First-principles data

| Crystal | Symmetry | System | Method | Remark | Result | experimental value |
|---|---|---|---|---|---|---|
| α-Si3N4 | - | (0001) in-plane biaxial strain of -0.5% | DFT-PBEsol | - | ε_⊥ (normal to the (0001) plane) 0.294 % | - |
| VNbCrN3 | #190 | - | LAK | doubtful: it includes the strain energy of another functional's geometry | ΔE_f -0.93 eV per atom | - |
| Li3Ag2F5 | Immm | -1.6% biaxial strain in the (001) plane | DFT-r2SCAN | - | directionally averaged hole effective mass (harmonic mean) 2.118 m0 | - |
| BaZnAsF | P4/nmm | - | DFT-r2SCAN | - | density ρ 5.753 g cm⁻³; mean nearest-neighbor separation 2.607 Å; cell length a 4.232 Å; cell parameter along the c axis 9.559 Å; average nearest-neighbor distance at the 8-coordinate Zn site 2.788 Å | a = 4.238, c = 9.528 Å (tetragonal ZrCuSiAs-type, 300 K, powder XRD) |
| Sn4AsF4Cl | Cm | - | rev-vdW-DF2 | doubtful | directionally averaged hole effective mass (harmonic mean) 0.441 m0 | - |
| Sn3ZrS8 | #166 | - | DFT-PBEsol | - | conduction-band effective mass 0.43 m0 | - |
| Mo3TiN4 | #187 | (11-20) in-plane biaxial strain of +3% | DFT-PBE | - | average volume per atom 10.5 Å³/atom | - |
| WTi | #65 | (010) in-plane biaxial strain of +2% | DFT-PBE | without LO-TO splitting | highest Γ-point phonon frequency 217 1/cm | - |
| Pb2SO5 | C2/m | -1% uniaxial strain along [010] | DFT-PBE | - | average volume per atom 16.5 Å³/atom | unstrained Pb2SO5 (C2/m): volume = 15.39 Å³/atom (diffraction) |
| Al2YLaO6 | #123 | - | DFT-PBEsol | - | conduction-band effective mass 0.49 m0 | - |
| AlBi3O6 | #8 | - | HSE06@PBE | - | computed E_g 2.37 eV | - |
| In7Au4Sb | #38 | - | DFT (LDA) | - | average volume per atom 22.9 Å³/atom | - |
| ordered W0.5Mo0.5GeSi | #8 | - | PET-OMAD-S (machine-learned potential) | - | wavenumber of the lowest-lying optical phonon at the Brillouin zone centre (negative if imaginary) 142.4 1/cm | - |
| ordered Zr0.5Ti0.5PdSn | #115 | - | DFT-PBEsol | doubtful | conduction-band effective mass 0.67 m0 | - |
| AuCs2F4 | #139 | - | DFT (LDA) | doubtful: it includes the strain energy of another functional's geometry | ΔE_f -2.25 eV per atom | - |
| YTeI | - | sheet, on the lattice of BiTeI | DFT-PBEsol | doubtful | E_vac − E_CBM 4.27 eV | - |
| ordered Ge0.75Si0.25 | #156 | -1.2% axial strain in the [1-100] direction | DFT-PBEsol | - | computed E_g 0.00 eV | - |
| Ta5Co4P4 | I4/m | - | DFT-PBE | - | cell length a 9.915 Å; cell parameter along the c axis 3.511 Å | - |
| TaYO4 | #115 | - | PBE+U | - | average volume per atom 11.7 Å³/atom | TaYO4 (P2/c): volume = 12.21 Å³/atom (diffraction) |
| HfZrMo4N6 | P312 | - | PET-OMAD-S (machine-learned potential) | without LO-TO splitting | highest Γ-point phonon frequency 583 1/cm | - |
| MnFe3 | C2/m | +3% uniaxial strain along [001] | RPBE | - | magnetic moment per atom 0.00 μB/atom | - |
| GeO2 | #1 | - | DFT-PBEsol | - | average volume per atom 19.5 Å³/atom | GeO2 (P42/mnm): volume = 9.22 Å³/atom (diffraction) |
| MnNaP2O7 | #2 | - | PBE+U | - | average volume per atom 12.1 Å³/atom | volume = 12.18 Å³/atom (diffraction) |
| ordered Ga0.5Al0.5As0.5Sb0.5 | #160 | - | PBE+D3(BJ) | - | average volume per atom 26.0 Å³/atom | - |
| ordered BaZr0.5Ti0.5O3 | #99 | (001) in-plane biaxial strain of -1.2% | MACE-MPA-0+D3(BJ) (machine-learned potential) | - | average volume per atom 13.9 Å³/atom | - |
| Ni4Re | #87 | - | DFT-PBEsol | doubtful | DOS near E_F (about ±0.2 eV) 0.596 states/eV per atom | - |
| SnSrO3 | #127 | (001) in-plane biaxial strain of -2.25% | MACE-MPA-0+D3(BJ) (machine-learned potential) | - | average volume per atom 13.1 Å³/atom | unstrained SnSrO3 (Pnma): volume = 13.13 Å³/atom (diffraction) |
| C | Fd-3m | +1.5% biaxial strain in the (001) plane | GFN1-xTB (tight binding) | - | E_strain 9.122 meV atom⁻¹; mean in-plane stress (negative in compression) 17.14 GPa | - |
| ZrNI | #166 | - | PBE+D3(BJ) | - | conduction-band effective mass 0.89 m0 | - |
| SnSi2O6 | #15 | - | PET-OMAD-S (machine-learned potential) | - | average volume per atom 12.2 Å³/atom | - |
| ZnSiN2 | #156 | +1% axial strain in the [0001] direction | PET-OMAD-S (machine-learned potential) | without LO-TO splitting | highest Γ-point phonon frequency 990 1/cm | - |
| PbSrF4 | #129 | same cell size and shape as BaPbF4 | HSE06@PBE | - | computed E_g 5.36 eV | - |